CaScCu2Ge2 in No. 164 was studied in r2SCAN+SOC (remark: doubtful: it includes the strain energy of another functional's geometry), where its formation energy equals -0.62 eV per atom. Within MACE-MPA-0 (machine-learned potential), the (100) surface of HfZrMo in I4mm (6.7 Å film) (remark: doubtful: the cells may differ in a second way, such as a distortion that only some of them made, so their differences needn't come from the stated change) is found to have a surface energy of 1.99 J/m². Within PBEsol, a neutral Mg vacancy (VMg) (next to 4 Pd) in Mg4Pd2Sn5 in No. 10 (33-atom simulation cell) is found to have a density of states within about 0.4 eV of the Fermi level of 0.403 states/eV per atom. Within PET-OMat-S (machine-learned potential), EuMg2SiGe in No. 63 is found to have a transverse speed of sound in a polycrystal of 2.555 km/s and an elastic Debye temperature of 300.7 K. Within rVV10, Cl substituting for S (site 1 of 2) in SnPtS2Te2 in P3m1 (1 in 8) (remark: doubtful: it relaxed to a cell whose proportions differ from the given one's by over 8%) is found to have a substitution energy of -0.71 eV. Au substituting for Pt in PtAl5 in I4/mcm (1 in 4) was studied in r2SCAN, where its substitution energy equals 2.20 eV. Within r2SCAN+D3(BJ)+SOC, the (11-20) surface of SnGe3C2 in P3m1 (3.6 Å film) is found to have a calculated smallest direct gap of 0.442 eV. GaSi3C3N in No. 6 was studied in PBEsol, where its shear modulus (Hill average) equals 162.5 GPa, its Young's modulus (Hill average) equals 389.4 GPa, its Poisson's ratio (Hill average) equals 0.198, its Vickers hardness (empirical estimate) equals 24.54 GPa, its longitudinal speed of sound in a polycrystal equals 10.35 km/s and its transverse speed of sound in a polycrystal equals 6.354 km/s. Within SG4, SrPtGa2Si in Fmm2 is found to have a volume of 19.3 Å³ per atom. Within v2-sregTM, GaAl3N3As(11-20) in No. 156 (6.5 Å thin film) is found to have an electron affinity of 3.77 eV. Sr2IrNiO6 in No. 87 was studied in r2SCAN (remark: doubtful), where its net magnetic moment equals 0.50 μB per atom. Within rVV10, a Sb substitutional on Sn (SbSn) (next to 3 Br and 3 I) in Sn3Br2I4 in No. 164 (sublattice concentration 1/12) is found to have a lattice constant a of 4.519 Å, a lattice constant c of 20.00 Å, a mean distance from the doped site to its 6 nearest neighbours of 3.077 Å and a change in volume per atom of 0.323 %. A neutral S-on-Mo antisite defect (S_Mo) (site 1 of 2) in VMo2NbS8 in No. 8 (pure-element reservoirs, 24-atom supercell) was studied in rVV10, where its formation energy equals 4.33 eV. A neutral Si-on-Sc antisite defect (SiSc) in V-phase Sc2AlSi2 (pure-element reservoirs, 30-atom supercell) was studied in r2SCAN, where its formation energy equals 4.06 eV. Within SevenNet-l3i5 (machine-learned potential), Cs2Fe2IBr5 in Cm is found to have a formation energy of -1.07 eV per atom. A Pb substitutional on Cu (PbCu) in chalcopyrite CuBS2 (Pb doping level: 25%) was studied in r2SCAN, where its calculated widest gap near the Fermi level equals 0.839 eV and its calculated gap between filled and empty levels equals 0.000 eV. In experiments on CuBS2 (I-42d), the optical gap is 3.61 eV (at an unstated temperature, by diffuse reflectance, on a powder).